Computed values

[r²SCAN] GeSi3C3Sn (P3m1), -1% uniaxial strain along [0001]: lattice parameter a = 3.386 Å, length of lattice vector c = 22.54 Å, volumetric mass density = 4.625 g/cc, mean nearest-neighbour (NN) spacing = 1.986 Å, smallest first-neighbour distance of tin = 2.113 Å, maximum distance from Sn to its first-shell neighbors = 2.203 Å
[HSE] ordered Al0.5Ga0.5N (P-3m1): lattice parameter a = 2.915 Å, length of lattice vector c = 14.30 Å, volumetric mass density = 5.902 g/cc, mean nearest-neighbour (NN) spacing = 2.056 Å
[r2SCAN+D3(BJ)] C14H4S12 (P-1), +2.4% biaxial strain in the (010) plane: lattice parameter a = 6.291 Å, lattice parameter b = 6.321 Å, length of lattice vector c = 12.62 Å, volumetric mass density = 1.971 g/cc, mean nearest-neighbour (NN) spacing = 1.439 Å, smallest first-neighbour distance of hydrogen = 1.084 Å
[r2SCAN+rVV10] HfSn2S5Se (Cm), at 0.5 GPa: lattice parameter a = 13.55 Å, lattice parameter b = 3.664 Å, length of lattice vector c = 8.646 Å, volumetric mass density = 5.235 g/cc, mean nearest-neighbour (NN) spacing = 2.561 Å, smallest first-neighbour distance of tin = 2.553 Å
[GGA-PBEsol] CoPd4Ni2Cu (P4mm), +1% biaxial strain in the (001) plane: lattice parameter a = 2.698 Å, length of lattice vector c = 14.08 Å, volumetric mass density = 10.78 g/cc, mean nearest-neighbour (NN) spacing = 2.586 Å, smallest first-neighbour distance of palladium = 2.577 Å, maximum distance from Pd to its first-shell neighbors = 2.698 Å
[r²SCAN] In3ScO6 (R-3): lattice parameter a = 9.125 Å, length of lattice vector c = 10.75 Å, volumetric mass density = 6.237 g/cc, mean nearest-neighbour (NN) spacing = 2.112 Å, smallest first-neighbour distance of indium = 2.126 Å, maximum distance from In to its first-shell neighbors = 2.273 Å
[HSE] Cs2Na2HfS4 (C222): lattice parameter a = 6.676 Å, lattice parameter b = 14.19 Å, length of lattice vector c = 6.648 Å, volumetric mass density = 3.262 g/cc, mean nearest-neighbour (NN) spacing = 2.764 Å
[r2SCAN+D3(BJ)] C3HClTe3 (P21/c), at 2 GPa: lattice parameter a = 4.098 Å, lattice parameter b = 11.13 Å, length of lattice vector c = 14.49 Å, volumetric mass density = 4.587 g/cc, mean nearest-neighbour (NN) spacing = 1.677 Å, smallest first-neighbour distance of hydrogen = 1.082 Å
[GGA-PBEsol] MnPtPd2 (P4/mmm): lattice parameter a = 3.847 Å, length of lattice vector c = 3.866 Å, volumetric mass density = 13.43 g/cc, mean nearest-neighbour (NN) spacing = 2.721 Å
[r2SCAN+D3(BJ)] C4H10NO5Re (Pca21): lattice parameter a = 12.34 Å, lattice parameter b = 5.685 Å, length of lattice vector c = 10.97 Å, volumetric mass density = 2.920 g/cc, mean nearest-neighbour (NN) spacing = 1.249 Å, smallest first-neighbour distance of hydrogen = 1.031 Å; vs measured: a = 12.44, b = 5.748, c = 11.042 Å (100 K, diffraction, on the paper's own axes)
[r2SCAN+rVV10] Ta2VSnSe8 (P3m1), -2% uniaxial strain along [11-20]: lattice parameter a = 3.575 Å, length of lattice vector c = 25.19 Å, volumetric mass density = 7.023 g/cc, mean nearest-neighbour (NN) spacing = 2.590 Å, smallest first-neighbour distance of tin = 2.637 Å, maximum distance from Sn to its first-shell neighbors = 2.654 Å
[r²SCAN] Pt2Si (P63/mmc): lattice parameter a = 4.037 Å, length of lattice vector c = 6.372 Å, volumetric mass density = 15.45 g/cc, mean nearest-neighbour (NN) spacing = 2.495 Å; vs measured: Pt2Si (I4/mmm): density = 16.268 g/cm³ (X-ray)
[r²SCAN] Nb4W2CoNi (R-3m), +1% biaxial strain in the (0001) plane: lattice parameter a = 4.518 Å, length of lattice vector c = 21.74 Å, volumetric mass density = 11.11 g/cc, mean nearest-neighbour (NN) spacing = 2.714 Å, smallest first-neighbour distance of nickel = 2.737 Å, maximum distance from Ni to its first-shell neighbors = 2.765 Å
[r²SCAN] ZrSnS2Se2, sheet: lattice parameter a = 3.741 Å, lattice parameter b = 6.572 Å, mean nearest-neighbour (NN) spacing = 2.602 Å, separation of the outermost nuclei along the surface normal = 3.197 Å, smallest first-neighbour distance of sulfur = 2.536 Å, maximum distance from S to its first-shell neighbors = 2.692 Å
[HSE] monoclinic Ba2BiTaO6, -3% biaxial strain in the (010) plane: lattice parameter a = 10.13 Å, lattice parameter b = 6.194 Å, length of lattice vector c = 5.911 Å, volumetric mass density = 8.344 g/cc, mean nearest-neighbour (NN) spacing = 2.128 Å, smallest first-neighbour distance of barium = 2.591 Å
[HSE06+D3] In2TeSe (P-6m2): lattice parameter a = 4.178 Å, length of lattice vector c = 17.53 Å, volumetric mass density = 5.465 g/cc, mean nearest-neighbour (NN) spacing = 2.736 Å